Task: estimate the GGA-PBE result for SrCuSb (P6$_3$/mmc, no. 194) ([0001] axis strained by +2%, remaining dimensions unchanged) (remark: doubtful).
Answer: density of states N(E) averaged over approximately E$_F$ ± 0.2 eV 0.092 states/eV per atom

Q: What does r²SCAN+rVV10 give for cubic LaAlO$_3$ (Pm$\bar{3}$m, no. 221) (biaxially strained by +0.8% in the (001) plane)?
A: The calculated bandgap is 3.84 eV.
In the lab, unstrained LaAlO3 (amorphous) shows a band gap of 5.6 eV.

Task: estimate the GGA-PBEsol result for Ga2AlN3 (Cm).
Answer: density 5.213 g cm⁻³, average nearest-neighbor distance ⟨d$_{NN}$⟩ 1.912 angstrom, a-axis length 5.459 angstrom, b 9.455 angstrom, c 5.458 angstrom and lattice angle β of the conventional cell 109.5 °

Q: What does GGA-PBEsol give for L10 CoPt (P4/mmm) (spins alternating (001) planes)?
A: The density of states N(E) averaged over approximately E$_F$ ± 0.4 eV is 1.311 states/eV per atom, the largest single-site spin moment (m$_{max}$) is 1.813 μB and the relative energy (reference: run with ferromagnetic initial moments) is 31.56 meV per Co atom.
In the lab, CoPt (P4/mmm) shows an ordered moment of 1.7 μB (for Co, on a powder).

Q: What does MACE-MPA-0 (machine-learned potential) give for Ge$_7$S$_3$Se$_4$ (R3m, no. 160) (R3m site ordering, fraction of unlike pairs = 29%)?
A: The C44 is 21.80 GPa, the Hill-averaged Poisson ratio is 0.303, the isotropic aggregate V$_P$ is 3.528 km s⁻¹, the isotropic aggregate V$_S$ is 1.875 km s⁻¹ and the elastic-constant Debye temperature T$_D$ is 221.1 K.

Q: What does PET-MAD-S 1.6 (machine-learned potential) give for anhydrite (CaSO$_4$) (Cmcm, no. 63) (biaxially strained by -1.5% in the (010) plane)?
A: The energy relative to the unstrained structure is 2.825 meV per atom and the half-trace of the in-plane stress tensor (compression negative) is -2.438 GPa.

Task: estimate the GGA-PBEsol result for hcp Lu.
Answer: density of states N(E) averaged over approximately E$_F$ ± 0.2 eV 1.638 states/eV per atom, average v$_F$ 3.047 10⁵ m/s, Drude ħω_p (rms average over x, y and z) 4.370 eV, basal-plane Drude plasma energy ħω_p 3.703 eV, Drude plasma energy ħω_p along the c axis 5.465 eV and ⟨ρλ⟩ (orientational average) 9.455 10⁻¹⁶ Ω m²

Q: What does GGA-PBEsol give for TiCoCu$_2$ (P4mm, no. 99) (under 4.5 GPa pressure)?
A: The density of states at the Fermi level is 0.457 states/eV per atom.

Task: estimate the GGA-PBE result for TaCr$_4$CN$_4$ (P3m1, no. 156).
Answer: volume per atom 8.8 A^3/atom

Q: What does rSCAN give for Hf$_2$Ta$_2$NbC$_5$ (R$\bar{3}$m, no. 166) (biaxially strained by +1% in the (0001) plane)?
A: The density of states N(E) averaged over approximately E$_F$ ± 0.2 eV is 0.240 states/eV per atom.

Q: What does HSE06@PBE give for Li$_2$TaNbO$_6$ (R$\bar{3}$, no. 148) (+3% [11$\bar{2}$0] uniaxial strain)?
A: The calculated min. direct gap is 4.720 eV.

Q: What does revTPSS give for NbNiAl$_2$ (I$\bar{4}$m2, no. 119) (+2% [100] uniaxial strain)?
A: The volume per atom is 14.5 A^3/atom.

Q: What does MS2 give for KI (Pm-3m)?
A: The volume per atom is 39.5 A^3/atom.
When KI (Fm-3m) is measured, the volume is 43.78 Å³/atom (diffraction).

Task: estimate the AM05 result for Li6CSe (P-6m2).
Answer: density of states N(E) averaged over approximately E$_F$ ± 0.2 eV 0.108 states/eV per atom

Q: What does optB88-vdW give for VWC$_2$ (Pmm2, no. 25) (-4.5% (001) biaxial strain, out-of-plane dimension fixed)?
A: The density of states N(E) averaged over approximately E$_F$ ± 0.2 eV is 0.630 states/eV per atom, the average v$_F$ is 3.275 10⁵ m/s, the energy relative to the unstrained structure is 115.6 meV per atom and the half-trace of the in-plane stress tensor (compression negative) is -46.23 GPa.

Task: estimate the GGA-PBE result for HfSn$_3$O$_8$ (Cmmm, no. 65) (biaxially strained by -1.5% in the (001) plane).
Answer: calculated min. direct gap 1.768 eV

Task: estimate the GGA-PBEsol result for SnSF2 (P4/mmm).
Answer: density of states N(E) averaged over approximately E$_F$ ± 0.2 eV 0.862 states/eV per atom, average v$_F$ 1.703 10⁵ m/s, polycrystalline shear modulus in the Voigt-Reuss-Hill approximation 32.68 GPa, isotropic Young's modulus in the Voigt–Reuss–Hill (VRH) scheme 82.98 GPa, C11 178.4 GPa and C12 7.15 GPa

Task: estimate the PBE+D4 result for Sr$_2$CdAlBi$_4$ (I$\bar{4}$m2, no. 119) (biaxially strained by -3% in the (001) plane).
Answer: density of states N(E) averaged over approximately E$_F$ ± 0.2 eV 0.262 states/eV per atom

Q: What does GGA-PBEsol give for GdLaO$_3$ (P3m1, no. 156)?
A: The density is 7.662 g cm⁻³, the average nearest-neighbor distance ⟨d$_{NN}$⟩ is 2.335 angstrom, the a-axis length is 3.810 angstrom, the c is 5.932 angstrom and the La-site bond length averaged over the 4 nearest neighbours is 2.380 angstrom.

Q: What does PET-OMat-S (machine-learned potential) give for CeYCo$_4$Si$_4$ (C2/m, no. 12) (biaxially strained by -2% in the (001) plane)?
A: The volume per atom is 14.5 A^3/atom.

Q: What does r²SCAN give for SrPbY$_4$O$_8$ (Amm2, no. 38)?
A: The conduction-band effective mass is 0.84 mₑ.

Q: What does PET-OMat-S (machine-learned potential) give for L12 Cu$_3$Au?
A: The volume per atom is 13.4 A^3/atom.
In the lab, it shows a volume of 13.08 Å³/atom (diffraction).

Q: What does GFN1-xTB (tight binding) give for Nb$_2$WMoS$_8$ (Pmm2, no. 25) (+2% [100] uniaxial strain) (remark: doubtful: this method may have relaxed the cell to another structure than the given one)?
A: The density of states N(E) averaged over approximately E$_F$ ± 0.4 eV is 0.574 states/eV per atom, the energy relative to the unstrained structure is 2.639 meV per atom and the σ (uniaxial, tension positive) is 2.291 GPa.

Q: What does LDA (VWN) give for anatase TiO$_2$ (I4$_1$/amd, no. 141)?
A: The conduction-band effective mass is 0.55 mₑ.
Measurements on TiO2 (I41/amd) find an electron mass of 1 m_e (anatase, smallest effective mass, slightly oxygen-deficient).

Q: What does r²SCAN give for Ga$_2$AlSb$_3$ (P3m1, no. 156)?
A: The volume per atom is 29.1 A^3/atom.

Q: What does HSEsol give for Bi$_3$SbTe$_6$ (R3m, no. 160) (biaxially strained by -3% in the (0001) plane)?
A: The calculated bandgap is 0.33 eV.

Q: What does GGA-PBE give for CuBC (P$\bar{6}$m2, no. 187)?
A: The density of states N(E) averaged over approximately E$_F$ ± 0.2 eV is 0.130 states/eV per atom.

Q: What does MEAM (force field) give for MnNiCo$_2$ (P4mm, no. 99) (remark: without LO-TO splitting)?
A: The top zone-centre optical mode is 294 cm⁻¹.

Task: estimate the LDA result for InAl2NAs2 (I-4m2).
Answer: polycrystalline shear modulus in the Voigt-Reuss-Hill approximation 37.49 GPa, isotropic Young's modulus in the Voigt–Reuss–Hill (VRH) scheme 98.40 GPa, C11 155.0 GPa, C12 69.71 GPa, C13 67.46 GPa and C33 94.66 GPa

Task: estimate the PBE+D3 result for SbAlP2 (R3m).
Answer: density of states N(E) averaged over approximately E$_F$ ± 0.2 eV 0.146 states/eV per atom

Task: estimate the GGA-PBEsol result for a sheet of In2SeS (remark: doubtful).
Answer: CBM depth below vacuum 4.36 eV

Task: estimate the GGA-PBE result for Zr$_2$As$_3$PS$_{12}$ (Pm, no. 6) (+2.25% shear deformation between [001] and [010]).
Answer: conduction-band effective mass 0.85 mₑ